DFT results

Task: estimate the r2SCAN+rVV10 result for LaSF (P4/nmm).
Answer: theoretical bandgap 1.82 eV
When it is measured, the band gap is 2.71 eV (powder, diffuse reflectance).

Task: estimate the HSE06 result for Ba3Mo2O7 (I4/mmm).
Answer: theoretical E_g (direct) 1.44 eV

Task: estimate the r²SCAN result for the (31-3) surface of Ag5Au5Zn2 (C2/m).
Answer: surface energy 0.92 J/m²

Task: estimate the r²SCAN result for the (11-20) surface of Ag3NSeO3 (R3c).
Answer: surface energy 0.48 J/m²

Task: estimate the G0W0@r2SCAN result for wurtz-kesterite Li2ZnGeSe4.
Answer: theoretical difference between the direct and fundamental G0W0 band gaps without excitonic effects 0.05 eV

Q: What does r²SCAN give for BaInSn (P3m1)?
A: The B_0 is 35 GPa.

Task: estimate the r2SCAN+rVV10 result for MoTe2O7 (P21/c).
Answer: net magnetic moment μ 0.00 μ_B/atom

Task: estimate the r²SCAN result for Sr8Ga8O19 (Cm).
Answer: volume per atom 13.6 Å^3/atom

Q: What does HSE06 give for ordered Mg0.8Cd0.2Se (R3m)?
A: The phonon thermal conductivity in the direction of highest conductivity at 300 K from HSE06 Boltzmann transport calculations is 11.95 W m⁻¹ K⁻¹ and the HSE06 isotope effect P = κ_pure/κ_nat − 1 on the lattice thermal conductivity at 300 K is 5.9 %.

Task: estimate the r²SCAN result for PdZrF6 (R-3).
Answer: heat of formation -3.02 eV per atom

Q: What does r²SCAN give for Mg3Ni2O6 (C2/m)?
A: The G-modulus is 96 GPa and the Young's modulus E is 240 GPa.

Q: What does PBEsol give for the (10-10) surface of Co3InSn2 (P6/mmm)?
A: The surface energy is 1.50 J/m².

Q: What does r²SCAN give for Ti3Cu4Ga4 (Immm)?
A: The G-modulus is 60 GPa and the Young's modulus E is 156 GPa.

Q: What does an optimally tuned hybrid (PBE-based, with a spin-orbit correction) give for SnC2O4 (C2/c)?
A: The excess of the minimum direct energy gap over E_g as predicted by the optimally tuned hybrid is 0.05 eV.

Task: estimate the r2SCAN0 result for β-HfB2O5.
Answer: net magnetic moment μ 0.00 μ_B/atom

Task: estimate the r²SCAN result for ordered Mg0.75Zn0.25Se (P-43m).
Answer: volume per atom 25.3 Å^3/atom

Task: estimate the a device simulation on DFT inputs result for Mg2ZnTe3 (Cc) (wavelength: 355, thickness: 2000, diameter: 80, bias: 5, gap: HSE06, bands: semilocal, hole mobility: 270) (remark: with an input set by hand).
Answer: hole drift mobility in the photodiode 270.0 cm2/V·s

Q: What does r²SCAN give for NaTl-type LiCd (Fd-3m)?
A: The heat of formation is -0.27 eV per atom.

Task: estimate the r²SCAN result for the (011) surface of SrLaZnRuO6 (P21) (remark: may be polar).
Answer: surface energy 1.41 J/m²

Q: What does Boltzmann equation in the hybrid HSE06, with O's mass set to 32 give for BaTa4O6 (P4/mmm) (temperature: 300, mass of: O, mass: 32.0) (remark: without scattering by electrons; metallic, and in good metals electrons carry most of the heat; the lattice part leaves out scattering by electrons, so may be too high)?
A: The lattice thermal conductivity along the b axis at 300 K from the Boltzmann transport equation in HSE06 with the atomic mass of one element changed is 12.37 W m⁻¹ K⁻¹ and the lattice thermal conductivity along the c axis at 300 K (BTE, HSE06) with the atomic mass of one element altered is 5.94 W m⁻¹ K⁻¹.

Task: estimate the r²SCAN result for ThZn3 (P63/mmc).
Answer: heat of formation -0.28 eV per atom

Q: What does r2SCAN+rVV10 give for MgAg3Sn (Cmcm)?
A: The G-modulus is 23 GPa and the Young's modulus E is 63 GPa.

Q: What does r2SCAN+rVV10 give for α-As?
A: The ρ is 5.67 g/cm³, the energy above the convex hull of competing phases is 0 meV/atom, the cohesive energy is 3.06 eV per atom and the density of states at the Fermi energy is 0.09 per eV per atom.
As measured, it has a density of 5778 kg/m³ (α, 299 K) and a cohesive energy of 302 kJ/mol (atomisation enthalpy).

Q: What does r2SCAN+rVV10 give for La3Ni4 (Cmcm)?
A: The ρ is 7.85 g/cm³, the energy above the convex hull of competing phases is 3 meV/atom, the cohesive energy is 4.88 eV per atom and the density of states at the Fermi energy is 0.71 per eV per atom.